{"formula": "Pb2CuTeO6", "sg": "I4/m", "case": "+1% biaxial strain in the (001) plane", "xc": "DFT (r2SCAN)", "unit-cell edge length a [angstrom]": 5.464, "cell length c [angstrom]": 8.721, "density [g cm⁻³]": 8.949, "average nearest-neighbor distance [angstrom]": 2.091, "shortest bond length from O to its first coordination sphere [angstrom]": 1.925, "longest O–neighbour distance in the first coordination sphere [angstrom]": 1.990}
{"formula": "SiSe₂ (silicon diselenide)", "sg": "P3₁21", "case": "-1% biaxial strain in the (0001) plane", "xc": "GW (G₀W₀@PBEsol)", "calculated energy band gap [eV]": 2.2, "lab value": "unstrained SiSe2 (phase not stated): band gap 2.4 eV"}
{"formula": "Sn₃HfS₇Se", "sg": "P3m1", "xc": "PBE+D3(BJ)", "density [g cm⁻³]": 5.101, "average nearest-neighbor distance [angstrom]": 2.581, "unit-cell edge length a [angstrom]": 3.664, "cell length c [angstrom]": 23.46, "avg. NN distance at the Hf site (6 neighbors) [angstrom]": 2.603}
{"formula": "ordered Cd₀.₅Zn₀.₅O", "sg": "Cm", "case": "started as Cm (form 1)", "xc": "WC", "atomic volume [Å³ per atom]": 14}
{"formula": "HfSi (hafnium monosilicide)", "sg": "Cmmm", "xc": "LAK", "density of states within about 0.2 eV of the Fermi energy [states/eV per atom]": 0.422, "Fermi velocity averaged over the Fermi surface [10⁵ m/s]": 5.698}
{"formula": "Ga₂B₃N₄As", "sg": "R3m", "case": "-1.2% biaxial strain in the (0001) plane", "xc": "PBE+D3(BJ)", "strain perpendicular to the (0001) plane [%]": 0.045}
{"formula": "ZrZnCSe", "sg": "P3m1", "xc": "PET-OMAD-S+D3(BJ) (machine-learned potential)", "remark": "without LO-TO splitting", "highest Γ-point phonon frequency [cm⁻¹]": 618}
{"formula": "ordered Ga₀.₂₅Al₀.₇₅N", "sg": "Cm", "case": "P3m1 order", "xc": "DFT (r2SCAN)", "calculated energy band gap [eV]": 3.9, "lab value": "Ga0.25Al0.75N (alloy, wurtzite, P63mc): band gap 5.25 eV (film, 300 K, deep-UV photoluminescence)"}
{"formula": "lanthanum cobalt vanadium oxide (La₂CoVO₆)", "sg": "P4/mmm", "xc": "DFT (PBEsol)", "atomic volume [Å³ per atom]": 11}
{"formula": "greenockite (cadmium sulfide)", "xc": "HSE06@PBE", "calculated min. direct gap [eV]": 1.994, "lab value": "band gap 2.4 eV (bulk)"}
{"formula": "HfZrTi2O8", "sg": "P-4m2", "case": "-0.8% biaxial strain in the (110) plane", "xc": "DFT (PBEsol)", "strain energy [meV/atom]": 1.098, "mean in-plane normal stress in the tension-positive convention [GPa]": -1.570}
{"formula": "hafnium tungsten oxide (HfWO₄)", "sg": "Pc", "xc": "DFT (PBE)", "unit-cell edge length a [angstrom]": 5.063, "cell parameter along the b axis [angstrom]": 5.069, "cell length c [angstrom]": 5.332, "density [g cm⁻³]": 10.59, "average nearest-neighbor distance [angstrom]": 2.059, "β angle of the conventional unit cell [deg]": 102.2}
{"formula": "Cr-Pd compound CrPd₃", "sg": "R3̄m", "xc": "DFT (r2SCAN)", "remark": "not the ground state; doubtful", "magnetization M [μ_B/atom]": 0.9}
{"formula": "RhSi", "sg": "P21/c", "case": "-3.6% uniaxial strain along [001]", "xc": "DFT (PBE)", "remark": "doubtful: the average over energy may be far from the value at the Fermi level itself, and can even change the other way", "density of states within about 0.2 eV of the Fermi energy [states/eV per atom]": 0.085}
{"formula": "B2 AuCd", "sg": "Pm-3m", "case": "+2.4% biaxial strain in the (001) plane", "xc": "PET-MAD-S 1.6 (machine-learned potential)", "lowest zone-center optical phonon frequency (negative if imaginary) [cm⁻¹]": 103.1}
{"formula": "Hg-Bi compound HgBi₃", "sg": "I4/mmm", "xc": "WC", "remark": "doubtful: it includes the strain energy of another functional's geometry", "E_f [eV/atom]": 0.1}